First-principles data

We ran DFT-HSE06 on LiTeO2Br in P21/m and found that its computed band-gap energy is 3.53 eV. We ran DFT-r2SCAN on Mn₆FeCo₅ in Immm and found that its ρ_calc is 7.94 g/cm3, its E_compound − E_competing phases is 132 meV atom⁻¹, its cohesion energy is 4.06 eV atom⁻¹ and its DOS at E_F is 0.56 per eV per atom. When LiAgAl₂Se₄ in I4̄ is calculated with DFT-HSE06, the computed band-gap energy is 3.13 eV. We ran r2SCAN+rVV10 on CuZn2InSe4 in I-42m and found that its B_0 is 66 GPa. Experimentally, Mn3Al10 (P63/mmc) has a density of 3.708 g/cm³ (X-ray). We ran DFT-r2SCAN on Mn3Al10 in P63/mmc (no spin) and found that its ρ_calc is 3.90 g/cm3, its cohesion energy is 3.65 eV atom⁻¹ and its DOS at E_F is 0.652 per eV per atom. We ran diffusion Monte Carlo on cohesion (with LDA's fixed nodes) on perovskite sodium metaantimonate in Pnma and found that its DMC atomization energy per atom is 4.21 eV atom⁻¹. We ran r2SCAN+rVV10 on La₂C₂F in C2/c and found that its modulus of elasticity in shear is 26 GPa and its E is 68 GPa. When Hf₃Ni₄As₄ in Immm (double counting: fixed, bands: pbesol, kelvin: 600) is calculated with PBEsol+DMFT at 600 K with a fixed double counting, paramagnetic, the DMFT bandgap E_g in the PM phase is 0.0 eV, the DMFT mass renormalization is 1.12, the DMFT electronic specific heat coefficient per formula unit is 10.9 mJ/(mol K²), the DMFT long-time local moment along one axis in the paramagnetic state, maximum over sites is 0.04 μB and the largest DMFT instantaneous local moment m_inst along the spin quantisation axis is 0.97 μB. When MgNi2-type NbZn₂(202̄1) is calculated with DFT-r2SCAN, the surface formation energy is 2.09 J/m². When Sc2V4O9 in P-3c1 is calculated with DFT-HSE06, the average volume per atom is 10.6 A^3/atom. We ran DFT-r2SCAN on ScGaO₃ in P6₃cm and found that its ρ_calc is 4.97 g/cm3, its E_compound − E_competing phases is -1 meV atom⁻¹ and its cohesion energy is 6.05 eV atom⁻¹. When Sn2SeS in Pmc21 is calculated with AFQMC on cohesion (with the RPA's size correction), the AFQMC cohesive energy is 3.631 eV atom⁻¹ and the correlation share of E_coh is 55 %. We ran DFT-r2SCAN on the (211) surface of L12 Ni3Pt in Pm-3m and found that its workfunction is 4.69 eV. We ran DFT-HSE06 on Ga8SbAs7 in F-43m and found that its bulk modulus calculated with the HSE06 hybrid functional is 69 GPa, its elastic shear modulus μ at the HSE06 level is 45 GPa and its Young's modulus calculated with HSE06 is 111 GPa. When Mg3V2O8 (Cmce) is measured, the static permittivity is 7.9 (ceramic, microwave frequency, sintered at 950 C). We ran r2SCAN+rVV10 on Mg₃V₂O₈ (magnesium orthovanadate) in Cmce and found that its static ε_r is 8.8. When A15 Mo₃Ge(110) is calculated with DFT-r2SCAN, the surface formation energy is 2.48 J/m². In experiments on MnO2 (P42/mnm), the bulk modulus is 260 GPa (pyrolusite, isothermal). When β-manganese(IV) oxide in P4₂/mnm is calculated with DFT-PBEsol, the B_0 is 243 GPa. We ran r2SCAN+rVV10 on the (101) surface of AcAgBi2 in P4/nmm and found that its workfunction is 4.09 eV. When Ca₂P₂Se₆ in P2₁/c is calculated with DFT-r2SCAN, the modulus of elasticity in shear is 18 GPa and the E is 45 GPa. When CaTi₂SnO₆(011) in Amm2 is calculated with DFT-r2SCAN, the surface formation energy is 0.95 J/m². As measured, NbNi3 (Pmmn) has a volume of 12.44 Å³/atom (diffraction). We ran DFT-r2SCAN on D0a NbNi₃ and found that its average volume per atom is 12.0 A^3/atom. We ran DFT (LDA) on BaPd₂In(201) in Pnma and found that its surface formation energy is 0.91 J/m². We ran r2SCAN+rVV10 on BiInO2 in R-3m and found that its B_0 is 129 GPa. When SrBi₆V₄O₂₀(2̄11) in P1̄ is calculated with DFT-r2SCAN (remark: perhaps lowered by a distortion), the surface formation energy is 0.48 J/m².